Calculated properties

With DFT-LDA, we obtain for Ag (No. 225) an elastic constant C44 of 58.22 GPa. As measured, Ag (Fm-3m) has a C44 of 46 GPa (cubic, single crystal, 298 K).

Calculations on RbYCr2O6 (rubidium yttrium chromium oxide) (No. 123) with DFT (PBE) yield a density of 5.516 g/cm³, a mean distance to the nearest neighbour of 2.055 Å, a lattice constant a of 3.896 Å, a lattice constant c of 7.424 Å and a mean distance from the Cr site to its 6 nearest neighbours of 1.929 Å.

With DFT (PBEsol), we obtain for Mg3ZnO4 (magnesium zinc oxide) (No. 166) a volume of 9.4 Å³ per atom.

With DFT (PBE), we obtain for GaTaO4 (gallium tantalum oxide) (No. 36) (+1% biaxial strain parallel to (010)) a mean electron mass of 0.66 electron masses.

With DFT (PBEsol), we obtain for LaYAl2O6 (lanthanum yttrium aluminum oxide) (No. 121) (+1.6% uniaxial strain parallel to [100]) a volume of 10.5 Å³ per atom.

Calculations on Sc2LuAlO6 (R3) with MACE-MPA-0 (machine-learned potential) yield a lowest optical phonon at the zone centre (negative if imaginary) of 158.4 cm⁻¹.

With DFT (PBE), we obtain for β-TiCl3 (keeping the ZrCl3 lattice) a largest spin moment on one atom of 0.215 μB.

Calculations on Zn2GaAl3O8 (zinc gallium aluminum oxide) (No. 166) (keeping the Zn2InAl3O8 lattice) with hybrid DFT (HSE06) yield a computed band gap of 4.90 eV.

Calculations on LuScTaNbO8 (No. 3) with hybrid DFT (HSE06) yield a computed band gap of 5.31 eV.

Calculations on HfZr3O8 (hafnium zirconium oxide) (No. 115) (+0.8% biaxial strain parallel to (001)) with rev-vdW-DF2 yield a volume of 11.4 Å³ per atom.

Calculations on zinc-blende ZnSe (F-43m) with PET-OMAD-S+D3(BJ) (machine-learned potential) yield a volume of 21.7 Å³ per atom. Experiment gives it a volume of 22.76 Å³/atom (diffraction).

Calculations on Cd2TiSnO6 (cadmium titanium tin oxide) (No. 146) (+1% biaxial strain parallel to (0001)) with hybrid DFT (HSE06) yield a computed band gap of 3.68 eV.